Computed values

In the lab, LiPt2 (Fd-3m) shows a volume of 18.29 Å³/atom (diffraction). We ran r2SCAN+rVV10 on LiPt2 intermetallic (P-3m1, #164) and found that its V/N is 14.2 Å³ per atom.
When the thorium copper gallium silicide Th2CuGa2Si3 (P3m1, #156) is calculated with DFT (r2SCAN), the V/N is 20.5 Å³ per atom.
When HfTi3C3N (R3m, #160) is calculated with DFT (r2SCAN), the V/N is 10.6 Å³ per atom.
We ran DFT (r2SCAN) on Ge3Nb3O14 (P-1, #2) and found that its V/N is 11.1 Å³ per atom.
Experiment gives NaInTe2 (I4/mcm) a volume of 31.53 Å³/atom (diffraction). We ran r2SCAN+rVV10 on the sodium indium telluride NaInTe2 (I-42d, #122) and found that its V/N is 37.2 Å³ per atom.
We ran DFT (r2SCAN) on the thallium bismuth telluride Tl9BiTe6 (I4/m, #87) (spin-restricted) and found that its V/N is 33.8 Å³ per atom.
We ran DFT (r2SCAN) on TlAgMgCdSe4 (P-42c, #112) and found that its V/N is 28.4 Å³ per atom.
When Ti2InN MAX phase is calculated with DFT (r2SCAN), the V/N is 14.3 Å³ per atom.
We ran DFT (r2SCAN) on the strontium zinc oxide Sr2ZnO3 (Imm2, #44) and found that its V/N is 15.0 Å³ per atom.
We ran r2SCAN+rVV10 on Ac3SbAsN (Pnma) and found that its V/N is 31.8 Å³ per atom.
When the palladium silver zinc iodide Pd4AgZnI (P4/mmm, #123) is calculated with DFT (r2SCAN), the V/N is 18.0 Å³ per atom.
When Nb2N3 (Pnma) is calculated with DFT (LDA), the V/N is 9.6 Å³ per atom.
We ran DFT (r2SCAN) on MnSc3AlHf2Nb5O24 (P-1, #2) and found that its V/N is 11.4 Å³ per atom.
When NaLiBiSbSe4 (P2/m, #10) is calculated with r2SCAN+rVV10, the V/N is 24.8 Å³ per atom.
We ran DFT (r2SCAN) on the copper nickel germanide Cu2NiGe (P4/mmm, #123) and found that its V/N is 11.8 Å³ per atom.
We ran r2SCAN+rVV10 on CsNi12Ge4Te8 (P-6m2, #187) and found that its V/N is 23.6 Å³ per atom.
When the barium copper germanide BaCuGe (P63/mmc, #194) is calculated with DFT-PBEsol, the V/N is 25.0 Å³ per atom.
When AgZnSiO2(BO3) (P65, #170) is calculated with DFT (r2SCAN), the V/N is 17.1 Å³ per atom.
When Cs12Ag6Bi5AuCl36 (C2/m) is calculated with HSEsol, the V/N is 30.4 Å³ per atom.
When BiB7O12 (P1) is calculated with DFT (r2SCAN), the V/N is 11.6 Å³ per atom.
When ZrN (Fm-3m) is measured, the volume is 11.99 Å³/atom (diffraction). We ran DFT (r2SCAN) on ZrN (zirconium nitride) (P63/mmc, #194) and found that its V/N is 12.3 Å³ per atom.
When the sodium yttrium osmium silicide NaYOs3Si3 (P4/nmm, #129) is calculated with DFT (r2SCAN), the V/N is 17.7 Å³ per atom.
We ran r2SCANh on wurtzite-derived Mg2SbN3 and found that its V/N is 13.4 Å³ per atom.
We ran DFT (r2SCAN) on the scandium molybdenum nitride ScMo2N4 (Pnnm, #58) and found that its V/N is 11.3 Å³ per atom.
When BOBr (Pnma, #62) is calculated with rev-vdW-DF2, the V/N is 20.0 Å³ per atom.
We ran r2SCAN+rVV10 on GaAlSb2 (I-42d) and found that its V/N is 28.8 Å³ per atom.
When Ni2SiP3 (R-3, #148) is calculated with DFT (LDA), the V/N is 13.1 Å³ per atom.
We ran DFT (r2SCAN) on the actinium tin oxide Ac2SnO (P3121, #152) and found that its V/N is 33.7 Å³ per atom.
When Ti2CuGa5 intermetallic (P4/mmm, #123) is calculated with DFT (r2SCAN), the V/N is 14.7 Å³ per atom.
When Li5Ge2 (R-3m) is calculated with r2SCAN+rVV10, the V/N is 14.6 Å³ per atom.
When Rh2TiSn (I4/mmm) is calculated with DFT (r2SCAN), the V/N is 15.5 Å³ per atom.
When IrPt5Zn3Al3 (P3m1) is calculated with MS2, the V/N is 13.9 Å³ per atom.